monoclinic ordered Hf0.125Ti0.875Si (space group #8)
functional: LDA
average volume per atom: 15 A^3/atom

In4Se3S (space group P3m1), -0.75% biaxial strain in the (0001) plane
functional: PET-MAD-S 1.6+D3(BJ) (machine-learned potential)
average volume per atom: 28 A^3/atom

1T-platinum diselenide (space group #164), -1.2% biaxial strain in the (0001) plane
functional: PBE+D3(BJ)
average volume per atom: 20 A^3/atom
measured: unstrained PtSe2 (P-3m1): volume 20.18 Å³/atom (diffraction)

tetragonal HfAl2CaO6 (space group #121)
functional: r2SCAN
average volume per atom: 10 A^3/atom

rhombohedral Sb2SeTe2 (space group #160), +1% uniaxial strain along [1-100]
functional: PBE+D3(BJ)
average volume per atom: 30 A^3/atom
measured: unstrained Sb2SeTe2 (R-3m): volume 30.32 Å³/atom (302 K, diffraction)

monoclinic lead pyrophosphate (space group #14), +3% biaxial strain in the (001) plane
functional: PBE
average volume per atom: 18 A^3/atom
measured: unstrained Pb2P2O7 (P-1): volume 13.86 Å³/atom (diffraction)

rhombohedral ordered Mg0.2Cd0.8O (space group #160)
functional: PBE
average volume per atom: 16 A^3/atom

monoclinic VTaP2 (space group #5), +1% biaxial strain in the (001) plane
functional: r2SCAN
average volume per atom: 15 A^3/atom

monoclinic FeMnOS (space group #6)
functional: MACE-MPA-0 (machine-learned potential)
average volume per atom: 17 A^3/atom

orthorhombic NiIrGe (space group #31)
functional: PET-OMat-S (machine-learned potential)
average volume per atom: 14 A^3/atom

monoclinic Sn2K2Se5 (space group #15)
functional: LDA
average volume per atom: 28 A^3/atom

simple cubic bismuth
functional: optB88-vdW
average volume per atom: 37 A^3/atom
measured: Bi (R-3m): volume 34.99 Å³/atom (4 K, diffraction)

KLuS2 (space group R-3m), +3% biaxial strain in the (10-10) plane
functional: r²SCAN+rVV10
average volume per atom: 25 A^3/atom
measured: unstrained KLuS2 (R-3m): volume 24.61 Å³/atom (301 K, diffraction)

trigonal ordered CdS0.75Te0.25 (space group #156)
functional: PET-MAD-S 1.6 (machine-learned potential)
average volume per atom: 28 A^3/atom

monoclinic CoGe (space group C2/m), +2.4% biaxial strain in the (001) plane
functional: PET-OMAD-S (machine-learned potential)
average volume per atom: 13 A^3/atom

TiAs (space group Fm-3m), -3% biaxial strain in the (001) plane
functional: PBE
average volume per atom: 17 A^3/atom

orthorhombic Al3Ru2W3 (space group #25)
functional: revTPSS
average volume per atom: 14 A^3/atom

hexagonal SnAg (space group #194)
functional: r2SCAN
average volume per atom: 23 A^3/atom

SnSi3O8 (space group Immm), +3% biaxial strain in the (010) plane
functional: PBE
average volume per atom: 10 A^3/atom

GaAlNAs (space group P3m1)
functional: MACE-MPA-0 (machine-learned potential)
average volume per atom: 16 A^3/atom

TiMo3N4 (space group P-3m1)
functional: MACE-MPA-0 (machine-learned potential)
average volume per atom: 10 A^3/atom

YPt2 (space group Fd-3m)
functional: PBE
average volume per atom: 19 A^3/atom
measured: volume 18.34 Å³/atom (diffraction)

monoclinic SnCdO2 (space group #11)
functional: PET-MAD-S 1.6+D3(BJ) (machine-learned potential)
average volume per atom: 17 A^3/atom

rhombohedral lithium aluminum telluride (space group #166)
functional: PBE+D3(BJ)
average volume per atom: 23 A^3/atom

BiSb (space group P21/m), -3% uniaxial strain along [001]
functional: PBE
average volume per atom: 34 A^3/atom

B2 W0.5Mo0.5
functional: PBE
average volume per atom: 16 A^3/atom

CrZrCN (space group R3m), -1% biaxial strain in the (0001) plane
functional: SevenNet-0 (machine-learned potential)
remark: not the ground state
average volume per atom: 11 A^3/atom

Mg3PAs (space group Cmme)
functional: PBEsol
average volume per atom: 23 A^3/atom

cubic sulfur (space group #221), +1.5% uniaxial strain along [111]
functional: TPSS
remark: doubtful: the k-mesh, or the interpolation on it, may be too coarse
average volume per atom: 17 A^3/atom
measured: unstrained S (Fddd): volume 25.76 Å³/atom (298 K, diffraction)

InGaPSb (space group P3m1), +1% biaxial strain in the (0001) plane
functional: PET-OMat-S (machine-learned potential)
average volume per atom: 29 A^3/atom

monoclinic Ga2AlN3 (space group #9)
functional: PET-OMat-S (machine-learned potential)
average volume per atom: 11 A^3/atom

rhombohedral ordered Hg0.4Mg0.6S0.8Se0.2 (space group #160)
functional: PBEsol
average volume per atom: 24 A^3/atom